Computed values

monoclinic Ga₂O₃; HSE06+D3; theoretical band gap 4.3 eV; vs experiment: band gap = 4.6 eV (beta, monoclinic, powder, 300 K, diffuse reflectance)